First-principles data

Q: What does rev-vdW-DF2 give for CrB-type ZrPd?
A: The formation energy from the elements is -0.68 eV atom⁻¹.
Experimentally, ZrPd (Cm) has a formation enthalpy of -122.6 kJ/mol (high-temperature mixing calorimetry at 1400 K).